DFT results

| Compound | Symmetry | Case | Functional | Remark | Result | measured |
|---|---|---|---|---|---|---|
| hcp Ru | P63/mmc | -1.6% biaxial strain in the (0001) plane | DFT-LDA | - | N(E) within ~0.2 eV of E_F 0.725 states/eV per atom; average electron speed at the Fermi level 7.507 10⁵ m/s; average in-plane normal stress (+ tensile, − compressive) -13.21 GPa | - |
| monoclinic ZrW2TaSi4 | C2/m, no. 12 | - | HSE06 hybrid DFT | - | calculated E_gap 0.00 eV | - |
| orthorhombic Fe3PtPd2Ni2 | Amm2, no. 38 | - | PET-OMat-S (machine-learned potential) | - | polycrystalline shear modulus in the Voigt-Reuss-Hill approximation 70.43 GPa; aggregate Young's modulus Y (VRH) 184.0 GPa; Poisson's ratio from the Hill-averaged bulk and shear moduli 0.306; polycrystalline longitudinal elastic wave velocity v_l 4.801 km/s; polycrystalline transverse sound velocity 2.538 km/s; Debye temperature from elastic constants 357.8 K | - |
| tetragonal TaCo2Ni | I-4m2, no. 119 | +1.5% shear strain between [100] and [001] | GGA-PBEsol | - | magnetic moment per atom 0.39 μ_B/atom | - |
| monoclinic Au3Ni4In2 | C2/m, no. 12 | - | PET-OMAD-S (machine-learned potential) | - | cell volume per atom 14.5 Å^3/atom | - |
| LaY3Zn3Ga | R-3m | R-3m order with 25% unlike pairs | GGA-PBEsol | - | calculated E_gap 0.00 eV | - |
| trigonal TiAgAl3 | P3m1, no. 156 | - | r²SCAN+rVV10 | - | N(E) within ~0.2 eV of E_F 0.582 states/eV per atom | - |
| tetragonal Fe2CoNi9 | P4/mmm, no. 123 | - | GGA-PBEsol | - | magnetic moment per atom 1.04 μ_B/atom | - |
| triclinic K4Ca4AsP3 | P-1, no. 2 | - | HSE06 hybrid DFT | - | calculated E_gap 2.28 eV | - |
| triclinic C14H12N2O4 | P-1, no. 2 | - | r²SCAN+D3(BJ) | - | cell volume per atom 9.2 Å^3/atom | volume = 9.71 Å³/atom (173 K, diffraction) |
| GdSc2ZnN | P4/mmm | - | GGA-PBEsol | - | bulk modulus 100 GPa | - |
| Bi3SbSeTe5 | R3m | - | r²SCAN+D4 | doubtful: it includes the strain energy of another functional's geometry | formation enthalpy -0.25 eV per atom | - |
| cubic TaIr | Pm-3m, no. 221 | - | DFT-LDA | - | cell volume per atom 15.9 Å^3/atom | TaIr (Pmma): volume = 15.47 Å³/atom (diffraction) |
| cubic Sr2ZrPdO6 | Fm-3m, no. 225 | - | HSE06 hybrid DFT | - | calculated lowest direct bandgap 3.167 eV | - |
| tetragonal CoRuNi2Si4 | P4mm, no. 99 | - | GGA-PBEsol | - | mass per unit volume 6.937 g/cm³; average nearest-neighbor distance ⟨d_NN⟩ 2.334 Å; a 3.092 Å; cell parameter along the c axis 9.761 Å; average nearest-neighbor distance at the 10-coordinate Ru site 2.591 Å | - |
| tetragonal Al3PAs2 | I-4m2, no. 119 | - | HSE06 hybrid DFT | - | formation enthalpy -0.66 eV per atom | - |